ZrTiS₄ [#10] by HSE06 => computed VBM–CBM gap 1.19 eV
orthorhombic Cu2GeSe3 [Imm2] by r2SCAN+rVV10 => computed VBM–CBM gap 0.00 eV; vs expt.: band gap 0.8 eV
O3-NaRhO₂ by DD-r2SCANH with spin-orbit coupling => computed VBM–CBM gap 3.48 eV; vs expt.: band gap 1.8 eV (298 K, UV-vis diffuse reflectance)
NaBaSeF [P4/nmm] by HSE06 => computed VBM–CBM gap 3.86 eV
LiInW2O8 [C2/c] by HSE06 => computed VBM–CBM gap 4.62 eV
Na2Nb4O11 [Cmm2] by r²SCAN => computed VBM–CBM gap 2.34 eV; vs expt.: Na2Nb4O11 (C2/c): band gap 3.6 eV (powder)
KLiBeF₄ [#146] by r2SCAN+rVV10 => computed VBM–CBM gap 7.68 eV
LiCa2Ta3O10 [I-4m2] by HSE06 => computed VBM–CBM gap 3.65 eV
LiAl(CN₂)₂ [#12] by HSE06 => computed VBM–CBM gap 4.75 eV
PdTeO₃ [#12] by r2SCAN+rVV10 => computed VBM–CBM gap 0.42 eV
ZrSnS₄ [#10] by HSE06 => computed VBM–CBM gap 0.77 eV
Rb₂TiNF₃ [#44] by r²SCAN => computed VBM–CBM gap 2.25 eV
LaCdIn [#186] by r²SCAN => computed VBM–CBM gap 0.00 eV
GaGeSiAs [#160] by DD-r2SCANH with spin-orbit coupling => computed VBM–CBM gap 1.25 eV
ZrNI [P42/nmc] by HSE06 => computed VBM–CBM gap 2.22 eV
SrMg₂N₂ [#164] by HSE06 => computed VBM–CBM gap 2.96 eV
LiAgBr₂ [#123] by HSE06 => computed VBM–CBM gap 2.35 eV
Ca₂CoNbO₆ [#148] by r2SCAN+U => computed VBM–CBM gap 2.44 eV
AlTeBr [#186] by r2SCAN+rVV10 => computed VBM–CBM gap 2.84 eV
LiGeS [#164] by HSE06 => computed VBM–CBM gap 0.45 eV
ZnV2O6 [Pbcn] by HSE06 => computed VBM–CBM gap 3.51 eV; vs expt.: ZnV2O6 (C2/m): band gap 2.09 eV (powder, diffuse reflectance)
NaLiCu₂Te₂ [#115] by HSE06 => computed VBM–CBM gap 1.72 eV
Cu₂ZrBr₆ [#148] by HSE06 => computed VBM–CBM gap 2.54 eV
MgOsH₈ [#121] by HSE06 => computed VBM–CBM gap 3.70 eV